La$_{2}$GaTe (lanthanum gallium telluride) in No. 123 by HSE06 (remark: without LO-TO splitting) => highest phonon wavenumber at q = 0 (without LO–TO splitting) 158 cm^-1
Zr2YSe4 in P2/m by GFN1-xTB (tight binding) (remark: doubtful: it relaxed to a cell whose proportions differ from the given one's by over 8%; without LO-TO splitting) => highest phonon wavenumber at q = 0 (without LO–TO splitting) 187 cm^-1
Hf$_{2}$ZrN (hafnium zirconium nitride) in No. 65 by HSE06 (remark: without LO-TO splitting) => highest phonon wavenumber at q = 0 (without LO–TO splitting) 633 cm^-1
Al$_{5}$NAs$_{2}$Bi$_{2}$ in No. 160 by PET-OMat-S (machine-learned potential) (remark: without LO-TO splitting) => highest phonon wavenumber at q = 0 (without LO–TO splitting) 670 cm^-1
Ba2MgUO6 in Fm-3m, +2% biaxial strain in the (111) plane by PBEsol (remark: without LO-TO splitting) => highest phonon wavenumber at q = 0 (without LO–TO splitting) 728 cm^-1; vs lab value: unstrained Ba2MgUO6 (Fm-3m): highest zone-centre phonon = 753 cm⁻¹ (powder, Raman)
C$_{10}$H$_{2}$F$_{4}$O$_{2}$S in No. 2, at 1 GPa by HSE06+D3(BJ) (remark: without LO-TO splitting) => highest phonon wavenumber at q = 0 (without LO–TO splitting) 3310 cm^-1
Li$_{4}$NiN$_{2}$ (lithium nickel nitride) in No. 71 by HSE06 (remark: not the ground state; without LO-TO splitting) => highest phonon wavenumber at q = 0 (without LO–TO splitting) 788 cm^-1
W$_{2}$Mo$_{3}$Ni intermetallic in No. 47 by HSE06 (remark: without LO-TO splitting) => highest phonon wavenumber at q = 0 (without LO–TO splitting) 247 cm^-1
cesium rhodium chloride Cs3RhCl6 in No. 148 by PET-MAD-S 1.6 (machine-learned potential) (remark: without LO-TO splitting) => highest phonon wavenumber at q = 0 (without LO–TO splitting) 307 cm^-1
NaCd$_{2}$AlTe$_{4}$ (sodium cadmium aluminum telluride) in No. 121 by MACE-MPA-0+D3(BJ) (machine-learned potential) (remark: doubtful: it relaxed to a cell whose proportions differ from the given one's by over 8%; without LO-TO splitting) => highest phonon wavenumber at q = 0 (without LO–TO splitting) 311 cm^-1
Zr$_{4}$Ni$_{5}$Au$_{3}$Sn$_{4}$ intermetallic in No. 215 by PET-OMat-S (machine-learned potential) (remark: without LO-TO splitting) => highest phonon wavenumber at q = 0 (without LO–TO splitting) 196 cm^-1
2H-PbI$_{2}$ by LDA (remark: without LO-TO splitting) => highest phonon wavenumber at q = 0 (without LO–TO splitting) 116 cm^-1; vs lab value: PbI2 (layered hexagonal, P-3m1): highest zone-centre phonon = 94.1 cm⁻¹ (film, 300 K, Raman)
HfTa$_{4}$MoSi$_{4}$ (hafnium tantalum molybdenum silicide) in No. 83 by MACE-MPA-0 (machine-learned potential) (remark: without LO-TO splitting) => highest phonon wavenumber at q = 0 (without LO–TO splitting) 406 cm^-1
WMnAs (tungsten manganese arsenide) in No. 129 by PBEsol (remark: not the ground state; without LO-TO splitting) => highest phonon wavenumber at q = 0 (without LO–TO splitting) 262 cm^-1
Au$_{2}$InSeS$_{2}$ in No. 9 by PET-OMAD-S (machine-learned potential) (remark: without LO-TO splitting) => highest phonon wavenumber at q = 0 (without LO–TO splitting) 347 cm^-1
RuAl$_{2}$B$_{2}$ (ruthenium aluminum boride) in No. 127 by HSE06 (remark: without LO-TO splitting) => highest phonon wavenumber at q = 0 (without LO–TO splitting) 901 cm^-1
TiMo$_{6}$ intermetallic in No. 69 by EAM (force field) (remark: without LO-TO splitting) => highest phonon wavenumber at q = 0 (without LO–TO splitting) 287 cm^-1
ScRuC$_{2}$ (scandium ruthenium carbide) in No. 129 by PET-OMat-S (machine-learned potential) (remark: without LO-TO splitting) => highest phonon wavenumber at q = 0 (without LO–TO splitting) 1218 cm^-1
LuGeSi in No. 63 by PBEsol (remark: without LO-TO splitting) => highest phonon wavenumber at q = 0 (without LO–TO splitting) 414 cm^-1
Pb$_{2}$Cd$_{6}$S$_{7}$Se in No. 156 by SevenNet-0 (machine-learned potential) (remark: without LO-TO splitting) => highest phonon wavenumber at q = 0 (without LO–TO splitting) 267 cm^-1
CaGdSeS in P4mm by PBEsol (remark: not the ground state; without LO-TO splitting) => highest phonon wavenumber at q = 0 (without LO–TO splitting) 279 cm^-1
Au$_{2}$CuGa intermetallic in No. 123 by PBEsol (remark: without LO-TO splitting) => highest phonon wavenumber at q = 0 (without LO–TO splitting) 168 cm^-1
Ta4Ti3 in P6/mmm by PBEsol (remark: without LO-TO splitting) => highest phonon wavenumber at q = 0 (without LO–TO splitting) 346 cm^-1
Hf$_{3}$Co$_{2}$Ir$_{2}$Si$_{5}$ (hafnium cobalt iridium silicide) in No. 25 by MACE-MPA-0 (machine-learned potential) (remark: without LO-TO splitting) => highest phonon wavenumber at q = 0 (without LO–TO splitting) 436 cm^-1